PbSn4Se5 (C2/m) / r2SCAN / volume: 28 Å³/atom
MnMoRh2 (P4/mmm) / PBEsol (remark: not the ground state) / volume: 14 Å³/atom
intermetallic FeRu<sub>3</sub> (Pmm2, no. 25) / MS-PBEl / volume: 13 Å³/atom
indium gold antimonide InAu<sub>2</sub>Sb (P4/mmm, no. 123), -0.5% axial strain in the [100] direction / r2SCAN / volume: 23 Å³/atom
CuAg5As2S8 (C2) / SevenNet-0 (machine-learned potential) / volume: 22 Å³/atom
TlSe-type InGaSe<sub>2</sub> (I4/mcm, no. 140), +2.4% axial strain in the [110] direction / PBEsol / volume: 25 Å³/atom
TaCu3 (Fm-3m) / HSE06 / volume: 13 Å³/atom
intermetallic PuCo<sub>2</sub> (Fd-3m, no. 227) / MACE-MPA-0 (machine-learned potential) / volume: 15 Å³/atom; vs measured: volume = 14.55 Å³/atom (diffraction)
niobium molybdenum tungsten selenide Nb<sub>2</sub>MoWSe<sub>10</sub> (P-4m2, no. 115) / r2SCAN / volume: 30 Å³/atom
intermetallic Mn<sub>3</sub>FeNi<sub>4</sub> (P4/mmm, no. 123) / rVV10 / volume: 12 Å³/atom
zirconium niobium molybdenum germanide ZrNb<sub>2</sub>MoGe<sub>4</sub> (R-3m, no. 166) / PET-OMAD-S (machine-learned potential) / volume: 17 Å³/atom
scandium indium nitride Sc<sub>4</sub>In<sub>3</sub>N<sub>7</sub> (I4/mmm, no. 139), 19% unlike-species pairs, I4/mmm ordering / r2SCAN / volume: 12 Å³/atom
CoC<sub>6</sub>N<sub>6</sub>H<sub>3</sub> (P-31m, no. 162) / PBEsol / volume: 12 Å³/atom
vanadium hafnium tantalum sulfide VHfTaS<sub>6</sub> (R-3, no. 148), 100% unlike-species pairs, R-3 ordering / rev-vdW-DF2 / volume: 20 Å³/atom
intermetallic Y<sub>3</sub>Au<sub>2</sub>Pd<sub>3</sub> (P-62m, no. 189) / PBEsol / volume: 20 Å³/atom
anticotunnite Li<sub>2</sub>O / r2SCAN / volume: 8 Å³/atom; vs measured: Li2O (Fm-3m): volume = 8.26 Å³/atom (diffraction)